Calculated properties

formula; space group; system; theory; calculated band gap [eV]; measured
Ag₂CaSnCl₆; R3; -; AK13; 4.29; -
NaAuZn₂Sn; I4mm; constrained to the SrAuZn₂Sn lattice; HISS; 0.00; -
Mg₂Cd₄S₃Se₃; Cm; constrained to the Mg₂Pb₄S₃Se₃ lattice; DFT-HSE06; 1.35; -
In₄Ga₂P₃Sb₃; Pmm2; -; HISS; 0.77; -
RbLiMgSe₂; I4̄m2; -; DFT-HSE06; 3.48; -
Cu₂GeSSe₂; Cmc2₁; -; DFT-r2SCAN; 0.30; -
YInSc₂Te₂; P4mm; (001) biaxial strain, ε = +1.6%; DFT-r2SCAN; 0.00; -
YMnF₆; Fm3̄m; -; PBEsol+DMFT; 2.45; -
ScInGaN3; P3m1; -; QSGW; 3.13; -
LaNi₂PN; Cmcm; -; optB86b-vdW; 0.00; -
Ta₃NiPt; Fmm2; -; DFT-r2SCAN; 0.00; -
SiP; I4mm; -; HISS; 0.00; SiP (Cmc21): band gap = 1.71 eV